Calculated properties

orthorhombic Al$_{5}$As$_{6}$Ga (Pmm2, No. 25) / DFT (LDA) / calculated direct gap E$_{g}$,dir: 1.384 eV
monoclinic indium pyrosilicate (C2/m, No. 12), pressure: 3 GPa / mBJ / average electron effective mass: 0.45 m_0
elpasolite caesium silver bismuth bromide, biaxial ε$_{∥}$ = +2%, (111) plane / DFT (PBEsol) / total energy per atom referenced to zero strain: 2.599 meV/atom / mean in-plane normal stress in the tension-positive convention: 0.605 GPa
hexagonal CuLaSe$_{2}$ (P6$_{3}$/mmc, No. 194) / AM05 / volume: 32.9 Å3/atom; vs measured: CuLaSe2 (P21/c): volume = 23.06 Å³/atom (diffraction)
triclinic Al$_{2}$CoPt (P1, No. 1) / HISS / DOS within ~0.4 eV of E$_{F}$: 0.139 states/eV per atom / spin polarization near E$_{F}$: -15.19 % / highest spin moment of any atom: 1.706 μ_B
Mn3Ge (P63/mmc) / DFT (PBEsol) / magnetic moment: 1.11 μB/atom; vs measured: Mn3Ge (D0_22, I4/mmm): saturation moment per atom = 0.23 μB (298 K, composition Mn3.4Ge)
tetragonal MnNiSn$_{4}$ (P4/mmm, No. 123) / DFT (PBEsol) (remark: not the ground state) / E$_{f}$: -0.02 eV atom⁻¹
Mn2Au5 (C2/m), spins alternating (010) planes / DFT (PBEsol) / DOS within ~0.4 eV of E$_{F}$: 0.493 states/eV per atom / highest spin moment of any atom: 3.863 μ_B / energy difference ΔE with respect to the ferromagnetically initialised state: 111.6 meV per Mn atom
Sc4ZrAg (P4/mmm) / rev-vdW-DF2 / DOS within ~0.2 eV of E$_{F}$: 1.542 states/eV per atom
monoclinic GeSe$_{3}$Sn$_{2}$ (C2/c, No. 15) / hybrid DFT (HSE06) / calculated band gap: 0.00 eV
NaZnCdInS4 (P1), P1 order with 80% unlike pairs / TM (remark: doubtful: it includes the strain energy of another functional's geometry) / ΔE relative to the Cm configuration: 5.735 meV/atom
θ-aluminum(III) oxide, uniaxial strain ε = +1.2% along [100] / rigid-ion Morse (force field) / total energy per atom referenced to zero strain: 0.580 meV/atom / uniaxial stress σ (positive in tension): 1.719 GPa
rhombohedral CdI$_{6}$K$_{2}$Sn (R3, No. 146), biaxial ε$_{∥}$ = -1%, (0001) plane / DFT (r2SCAN) / directionally averaged hole effective mass (harmonic mean): 0.735 m_0 / total energy per atom referenced to zero strain: 0.797 meV/atom / mean in-plane normal stress in the tension-positive convention: -0.275 GPa
BaLaFe2O5 (P4/mmm), spins ferromagnetic / hybrid DFT (HSE06) / calculated band gap: 0.00 eV
tetragonal Mn$_{2}$SiSnY (I4mm, No. 107), uniaxial strain ε = -1% along [110] / PET-OMat-S (machine-learned potential) / volume: 18.0 Å3/atom
tetragonal H$_{5}$K$_{2}$Sc (P4/mmm, No. 123), lattice parameters set to K$_{2}$AlH$_{5}$ values / DFT (r2SCAN) / single-crystal elastic constant C33: 121.1 GPa / single-crystal elastic constant C44: 16.91 GPa / VRH Poisson's ratio: 0.306 / longitudinal acoustic velocity (polycrystalline average): 5.678 km s⁻¹ / isotropic aggregate V$_{S}$: 3.003 km s⁻¹ / elastic Debye temperature θ$_{D}$: 402.2 K